Simulation summary

formula	space group	system	observed	method	remark	result
AlLa2O6Sc	#148	biaxially strained by +1.6% in the (0001) plane, cell otherwise fixed	-	PBE	-	elastic strain energy 7.664 meV/atom; mean in-plane stress (negative in compression) 6.172 GPa
Si4TaTiW2	#25	-	-	SevenNet-l3i5 (machine-learned potential)	-	cell volume per atom 15 Å³ per atom
Al2GaP3	#156	-	-	PET-OMat-S (machine-learned potential)	-	G_VRH 48.32 GPa; isotropic Young's modulus in the Voigt–Reuss–Hill (VRH) scheme 120.6 GPa; single-crystal elastic constant C11 153.0 GPa; single-crystal elastic constant C12 47.85 GPa; single-crystal elastic constant C13 38.61 GPa; single-crystal elastic constant C33 161.6 GPa
Al2B3GaN6	#156	applied [11-20]–[1-100] shear of +3%	-	r2SCAN	without LO-TO splitting	highest phonon wavenumber at q = 0 (without LO–TO splitting) 1230 1/cm
As3In2NSc2	#139	-	-	PBEsol	doubtful	average DOS within approximately ±0.2 eV of the Fermi level 0.168 states/eV per atom
ordered Ge0.75Si0.25	#156	-	-	rVV10	-	E_f 0.0 eV atom⁻¹
ordered Ta0.6Nb0.4C	#166	(0001) plane strained biaxially by -0.5%	-	PBE	-	cell volume per atom 11 Å³ per atom
BaHfSi3O9	P-6c2	+1.6% biaxial strain in the (0001) plane	unstrained BaHfSi3O9 (P-6c2): volume = 14.20 Å³/atom (diffraction)	r2SCAN	-	cell volume per atom 14 Å³ per atom
Ni2GeSi	Pmc21	-	-	PET-OMat-S (machine-learned potential)	-	cell volume per atom 13 Å³ per atom
C2SiW	#122	(001) plane strained biaxially by -1%	-	r2SCAN	-	average DOS within approximately ±0.2 eV of the Fermi level 0.601 states/eV per atom
Hf3ZrO8	P2/m	-	-	r2SCAN	-	E_f -3.9 eV atom⁻¹
ordered CdS0.5Se0.5	#26	Pmc21 atomic arrangement with 25% mixed pairs	-	SCAN	doubtful: it includes the strain energy of another functional's geometry	E − E(Pm ordering) 2.249 meV/atom
TiMoN2O2	C2/m	-	-	PBEsol	doubtful	hole conductivity effective mass (directional harmonic mean) 1.783 mₑ
GeSi2N4	Imma	-2.4% biaxial strain in the (001) plane, other dimensions held	-	GFN1-xTB (tight binding)	-	elastic strain energy 18.87 meV/atom; mean in-plane stress (negative in compression) -14.16 GPa
ordered Sc0.25Ga0.75N	#187	under an applied pressure of 3 GPa	-	LDA	-	cell volume per atom 11 Å³ per atom
RbTaO3 (rubidium tantalate)	#38	-	-	PBE	-	electron effective mass m* 0.50 mₑ
ordered Al0.125In0.125Ga0.75P0.25As0.75	#8	applied [100]–[010] shear of +0.75%	-	LDA	-	mean nearest-neighbour distance 2.401 Å; minimum first-shell coordination distance d_min of Al 2.389 Å; longest Al bond length in the first coordination shell 2.451 Å
CdF4Fe	#123	-	-	r2SCAN	doubtful	average DOS within approximately ±0.4 eV of the Fermi level 0.467 states/eV per atom
MoS7SeTi3	#156	+3.6% strain along the [11-20] axis, no transverse cell relaxation	-	GFN1-xTB (tight binding)	doubtful: it relaxed to a cell whose proportions differ from the given one's by over 8%	average DOS within approximately ±0.4 eV of the Fermi level 0.706 states/eV per atom; elastic strain energy 7.105 meV/atom; σ (uniaxial, tension positive) 4.048 GPa
alumotantite (aluminum tantalate)	-	+1% [010] uniaxial strain	-	HSE06@PBE	-	theoretical Eg 5.3 eV
Ge2SbAlTe5	P3m1	-	-	rVV10	-	E_f -0.2 eV atom⁻¹
FeNi3Si4	#146	-	-	SevenNet-l3i5 (machine-learned potential)	-	B0 210 GPa
Na2O3Sn2	#166	-	-	PBE	without LO-TO splitting	highest phonon wavenumber at q = 0 (without LO–TO splitting) 695 1/cm
As3Ga6NPSb	#8	(010) plane strained biaxially by +1%	-	MACE-MPA-0 (machine-learned potential)	-	cell volume per atom 22 Å³ per atom